## In₂Al₅As₅Bi₂ [R3m, #160]
r2SCAN meta-GGA results
D_calc: 5.099 g cm⁻³
⟨dNN⟩: 2.511 Å
unit-cell edge length a: 4.237 Å
cell parameter along the c axis: 72.69 Å
⟨d⟩ from the Bi site to its 4 NNs: 2.718 Å

## Y2NiZn [Fm-3m]
r2SCAN meta-GGA results
EPC constant λ: 0.412
mean free path le of conduction electrons at 300 K: 5.150 nm

## Hf₃WO₈ [Immm, #71]
PBEsol+SOC results
N(E) within ~0.4 eV of EF: 0.445 states/eV per atom

## CdLa₂VO₆ [R3̄, #148]
PBEsol+SOC results
N(E) within ~0.2 eV of EF: 0.524 states/eV per atom
largest local spin magnetic moment μ_spin: 0.897 μ_B
largest orbital moment magnitude on any atom: 0.031 μ_B

## B2 RuAl, -3.6% [001] uniaxial strain
r2SCAN meta-GGA results
D_calc: 8.128 g cm⁻³
⟨dNN⟩: 2.572 Å
shortest Ru–X distance (X in the first shell): 2.572 Å
distance from Ru to its farthest first-shell neighbor: 2.572 Å
average strain perpendicular to the loading direction: 1.173 %
experiment: unstrained RuAl (CsCl type (B2), Pm-3m): density = 7.87 g/cm³ (theoretical density)

## Heusler TiFe2Sn [Fm-3m]
BEEF-vdW results
formation energy: -0.25 eV per atom

## MgY₃C [Pm3̄m, #221]
r2SCAN meta-GGA results
compression modulus: 68 GPa

## Mg3RhAg2 [P4/mmm]
DFT (PBEsol) results
N(E) within ~0.2 eV of EF: 0.300 states/eV per atom
Voigt–Reuss–Hill shear modulus: 40.07 GPa
E_VRH: 103.7 GPa
C11: 131.7 GPa
C12: 62.72 GPa
C13: 69.73 GPa

## MgScZr [P3m1, #156]
r2SCAN meta-GGA results
remark: doubtful
average electron speed at the Fermi level: 1.924 10⁵ m/s

## VFe₂ [Immm, #71]
WC results
remark: doubtful
magnetic moment: 1.09 Bohr magnetons per atom

## Sr₂WMoO₈ [I4̄, #82]
r2SCAN meta-GGA results
remark: doubtful
effective mass of electrons: 3.20 m_0

## LaZn₄Si₃ [P4/mmm, #123]
DFT (PBEsol) results
mean atomic volume: 17.5 Å³/atom

## SrO [P63/mmc], started as P63/mmc
r2SCAN meta-GGA results
Voigt–Reuss–Hill shear modulus: 25.85 GPa
E_VRH: 69.60 GPa
E − E_rocksalt: 86.77 meV per atom
Poisson's ratio from the Hill-averaged bulk and shear moduli: 0.346
experiment: SrO (Fm-3m): shear modulus = 60.7 GPa (240 K, Hill average of single-crystal elastic constants), Young's modulus = 142.3 GPa (300 K, Hill average of single-crystal elastic constants), Poisson's ratio = 0.21

## AgTaCl₆ [R3̄, #148], at 1.5 GPa
r2SCAN meta-GGA results
lowest optical phonon frequency at Γ (imaginary shown as negative): 53.02 cm⁻¹

## La₂PtNiZn₄ [Amm2, #38]
SevenNet-l3i5 (machine-learned potential) results
remark: without LO-TO splitting
maximum zone-center phonon frequency (no LO-TO splitting): 185 cm⁻¹

## MnGa₂Se₄ [I4̄, #82]
mBJ results
largest local spin magnetic moment μ_spin: 4.255 μ_B
experiment: ordered moment = 4.8 μB (for Mn, neutron powder diffraction at 4.2 and 3 K)

## ZrAgSn [P6₃mc, #186]
MS-PBEl results
N(E) within ~0.2 eV of EF: 0.331 states/eV per atom

## Zn₂HgAsI₃ [Pm, #6], +2.4% (010) biaxial strain, out-of-plane dimension fixed
r2SCAN meta-GGA results
E_strain: 4.514 meV per atom
direction-averaged in-plane stress σip (positive for tension): 0.799 GPa

## CaMg₅As₄ [P3̄m1, #164], -1.5% (101̄0) biaxial strain
MACE-MPA-0 (machine-learned potential) results
lowest optical phonon frequency at Γ (imaginary shown as negative): 59.05 cm⁻¹

## baddeleyite-type NbNO [P21/c]
DFT (PBEsol) results
mean atomic volume: 10.6 Å³/atom
experiment: volume = 10.65 Å³/atom (diffraction)

## MgMnNi₄Au₂N₂ [I4/mmm, #139]
HISS results
remark: not the ground state
N(E) within ~0.2 eV of EF: 0.151 states/eV per atom
spin polarisation near the Fermi level: -23.01 %
largest local spin magnetic moment μ_spin: 3.604 μ_B

## MgAg₂SnSe₄ [I4̄2m, #121], +1% (100) biaxial strain, out-of-plane dimension fixed
r2SCAN meta-GGA results
remark: without LO-TO splitting
maximum zone-center phonon frequency (no LO-TO splitting): 272 cm⁻¹

## AgHg₂InTe₄ [I4̄2m, #121]
PET-OMAD-S (machine-learned potential) results
C44: 17.83 GPa
Poisson's ratio from the Hill-averaged bulk and shear moduli: 0.364
longitudinal acoustic velocity (polycrystalline average): 2.876 km s⁻¹
transverse acoustic velocity vT in polycrystalline form: 1.330 km s⁻¹
Debye temperature (elastic): 137.8 K

## TiPt2Se5Te [Cm], at 1.5 GPa
BEEF-vdW results
N(E) within ~0.2 eV of EF: 0.178 states/eV per atom

## Hf₄Ta₄SiGe₃ [Amm2, #38]
HSE06 hybrid DFT results
mean atomic volume: 18.1 Å³/atom

## Y₄Si₃GeO₁₄ [Pm, #6]
DFT-LDA results
remark: doubtful: it includes the strain energy of another functional's geometry
formation energy: -3.38 eV per atom

## monoclinic Cu2GeS3 [Cc], +1.5% biaxial strain in the (001) plane, other dimensions held
DFT (PBEsol) results
E_strain: 5.038 meV per atom
direction-averaged in-plane stress σip (positive for tension): 2.894 GPa

## V₄Co₄SiGe₃ [P4̄3m, #215]
DFT (PBEsol) results
compression modulus: 199 GPa

## K₃ClBr₂ [P3̄m1, #164]
DFT-LDA results
calculated bandgap: 4.58 eV

## NiAl₂ [Fm3̄m, #225]
OFR2 results
N(E) within ~0.2 eV of EF: 0.433 states/eV per atom
average electron speed at the Fermi level: 8.872 10⁵ m/s

## RbPBr₆ [C2/m, #12], +1.5% (001) biaxial strain
DFT-LDA results
remark: without LO-TO splitting
maximum zone-center phonon frequency (no LO-TO splitting): 354 cm⁻¹

## Sc₃Sb₂Se [P3̄m1, #164]
TM results
N(E) within ~0.2 eV of EF: 0.351 states/eV per atom